{"formula": "Sb2B3N5", "sg": "R3m", "xc": "GGA-PBEsol", "cell parameter a [Å]": 2.838, "lattice parameter c [Å]": 40.62, "calculated density [g/cm3]": 6.084, "nearest-neighbor distance averaged over all atoms [Å]": 1.723}
{"formula": "gamma-P3N5", "sg": "Imm2", "case": "-3.6% uniaxial deformation along [001]", "measured": "P3N5 (Imm2): a = 2.613, b = 12.872, c = 4.4 Å (diffraction, on the paper's own axes); unstrained P3N5 (γ, Imm2): density 3.65 g/cm³", "xc": "GGA-PBEsol", "cell parameter a [Å]": 2.622, "b-axis length [Å]": 12.98, "lattice parameter c [Å]": 4.251, "calculated density [g/cm3]": 3.742, "nearest-neighbor distance averaged over all atoms [Å]": 1.662, "d_min(N–first shell) [Å]": 1.582}